First-principles data

Calculations on In2Al3GaAs4P2 (space group Cm) (at 2 GPa) with PET-OMat-S+D3(BJ) (machine-learned potential) yield a lowest q = 0 optical phonon frequency ν_opt (minus sign if imaginary) of 16.30 cm^-1.
With r2SCAN, we obtain for Al4PAs2Sb (space group P-42m) an E_f of -0.5 eV per atom.
With BEEF-vdW, we obtain for Sr2CaBN3 (space group P4/mmm) a lowest q = 0 optical phonon frequency ν_opt (minus sign if imaginary) of -50.64 cm^-1.
Calculations on PbSnSe2 (space group P4/mmm) (-1.6% biaxial strain in the (001) plane) with r2SCAN yield an out-of-plane strain normal to (001) of 0.329 %.
Calculations on CsKRb2Mg4Sb4 (space group I4mm) with vdW-DF2 yield an E_f of -0.6 eV per atom.
With LDA, we obtain for Fe3Ge (space group Pm-3m) a mean density of states in a window of roughly ±0.2 eV centred on EF of 1.192 states/eV per atom, a mean carrier speed at the Fermi energy of 1.817 10⁵ m/s, a degree of spin polarisation around EF of -42.96 % and a largest single-site spin moment (m_max) of 1.912 μB. In the lab, Fe3Ge (Pm-3m) shows an ordered moment of 2.2 μB (for Fe, by magnetisation measurements).
Calculations on Al3Ga2P3Se3 (space group Pmm2) with optB88-vdW yield an orientationally averaged effective hole mass (harmonic average) of 0.799 m_0.
With LDA, we obtain for GaAlSeS (space group P3m1) (-2% biaxial strain in the (0001) plane) an atomic volume of 22 Å³/atom.
With DD-r²SCANH, we obtain for BaBiO2I (space group I4mm) a calculated smallest direct gap of 3.690 eV.
With PBEsol+DMFT, we obtain for Ta2W4Mo (space group R-3m) a largest persistent d-electron local moment in the paramagnet of 0.052 μB, a largest instantaneous d-shell magnetic moment of 1.706 μB and a mass enhancement m*/m of 1.011.
Calculations on Hf3BN2 (space group Immm) (-1.5% biaxial strain in the (001) plane) with HSE03 yield a mean density of states in a window of roughly ±0.2 eV centred on EF of 0.192 states/eV per atom, an E_strained − E_unstrained of 9.819 meV atom⁻¹ and a mean in-plane normal stress in the tension-positive convention of -8.688 GPa.
With PET-OMat-S (machine-learned potential), we obtain for Co3PdNi8 (space group C2/m) an aggregate shear-wave velocity VS of 3.141 km/s and an elastic Debye temperature θD of 466.2 K.
With LDA, we obtain for BaSbAs (space group Amm2) (at 3 GPa) (remark: doubtful) an atomic volume of 28 Å³/atom.
Calculations on WMo3SSe7 (space group P3m1) with evGW0@r²SCAN yield a calculated smallest direct gap of 1.429 eV.
With PBEsol, we obtain for PdAu3 (space group Pmm2) an atomic volume of 16 Å³/atom.
Calculations on CsH2As (space group C2) with r2SCAN yield a lowest q = 0 optical phonon frequency ν_opt (minus sign if imaginary) of 45.84 cm^-1, a direction-averaged optical dielectric constant of 3.717 and a n_avg (long-wavelength limit, mean over directions) of 1.928.